PET-OMat-S+D3(BJ) (machine-learned potential) predicts that c-BN (uniaxial [111] strain of -1.5%) has a mean κ$_{lat}$ (T = 300 K) of 856.2 W/mK, a κ$_{lat}$ ⊥ c at room temperature of 836.1 W/mK, a lattice thermal conductivity in the c direction at room temperature of 896.4 W/mK and a direction-averaged lattice contribution to the thermal conductivity at room temperature with every element isotopically pure of 1736 W/mK. Experimentally, unstrained BN (cubic, F-43m) has a thermal conductivity of 740 W/(m K) (296 K), a thermal conductivity of 6 W/(cm K) (300 K) and a thermal conductivity of 6 W/(cm K), or 600 W/(m K) (polycrystal). PET-MAD-S 1.6 (machine-learned potential) predicts that SiC (space group Pmm2) has a mean κ$_{lat}$ (T = 300 K) of 204.5 W/mK and a direction-averaged lattice contribution to the thermal conductivity at room temperature with every element isotopically pure of 219.1 W/mK. When SiC (4H, P63mc) is measured, the thermal conductivity is 4.9 W/(cm K) (very high purity, lightly n-type). PET-OMAD-S (machine-learned potential) gives gamma-Si$_3$N$_4$ (space group Fd$\bar{3}$m) (uniaxial [001] strain of +2.4%) a mean κ$_{lat}$ (T = 300 K) of 100.6 W/mK, a κ$_{lat}$ ⊥ c at room temperature of 103.0 W/mK, a lattice thermal conductivity in the c direction at room temperature of 95.79 W/mK and a direction-averaged lattice contribution to the thermal conductivity at room temperature with every element isotopically pure of 103.5 W/mK. When unstrained Si3N4 (P63/m) is measured, the thermal conductivity is 69 W/(m K) (in the basal plane, 300 K) and the thermal conductivity is 180 W/(m K) (along c, 300 K). When unstrained Si3N4 (phase not stated) is measured, the thermal conductivity is 0.19 W/(cm K) (300 K). PET-MAD-S 1.6 (machine-learned potential) predicts that alpha-Li$_2$O (uniaxial [001] strain of -0.5%) has a mean κ$_{lat}$ (T = 300 K) of 28.35 W/mK, a κ$_{lat}$ ⊥ c at room temperature of 27.91 W/mK, a lattice thermal conductivity in the c direction at room temperature of 29.22 W/mK and a direction-averaged lattice contribution to the thermal conductivity at room temperature with every element isotopically pure of 29.84 W/mK. PET-OMat-S (machine-learned potential) gives rhombohedral AlLaO$_3$ (space group R$\bar{3}$c) a mean κ$_{lat}$ (T = 300 K) of 7.090 W/mK, a κ$_{lat}$ ⊥ c at room temperature of 6.667 W/mK, a lattice thermal conductivity in the c direction at room temperature of 7.936 W/mK and a direction-averaged lattice contribution to the thermal conductivity at room temperature with every element isotopically pure of 7.096 W/mK. Experiment gives it a thermal conductivity of 0.32 W/(cm K), or 32 W/(m K) (single crystal, substrate at superconducting YBCO bolometer operating temperature) and a thermal conductivity of 9 W/(m K) (295 K). PET-OMAD-S+D3(BJ) (machine-learned potential) predicts that zinc-blende CdSe (space group F-43m) has a mean κ$_{lat}$ (T = 300 K) of 7.317 W/mK and a direction-averaged lattice contribution to the thermal conductivity at room temperature with every element isotopically pure of 7.550 W/mK. In experiments on CdSe (P63mc), the thermal conductivity is 0.063 W/(cm K) (300 K). PET-OMAD-S+D3(BJ) (machine-learned potential) gives 1T-HfS2 (space group P-3m1) a mean κ$_{lat}$ (T = 300 K) of 12.05 W/mK, a κ$_{lat}$ ⊥ c at room temperature of 16.18 W/mK, a lattice thermal conductivity in the c direction at room temperature of 3.779 W/mK and a direction-averaged lattice contribution to the thermal conductivity at room temperature with every element isotopically pure of 12.15 W/mK. PET-OMat-S (machine-learned potential) gives wurtzite ZnS (space group P63mc) a mean κ$_{lat}$ (T = 300 K) of 32.99 W/mK, a κ$_{lat}$ ⊥ c at room temperature of 33.05 W/mK, a lattice thermal conductivity in the c direction at room temperature of 32.89 W/mK and a direction-averaged lattice contribution to the thermal conductivity at room temperature with every element isotopically pure of 36.31 W/mK. Measurements on ZnS (F-43m) find a thermal conductivity of 27.2 W/(m K) (298 K, multispectral-grade CVD) and a thermal conductivity of 27 W/(m K) (m-ZnS grade). Measurements on ZnS (wurtzite, P63mc) find a thermal conductivity of 27 W/(m K) (in the basal plane).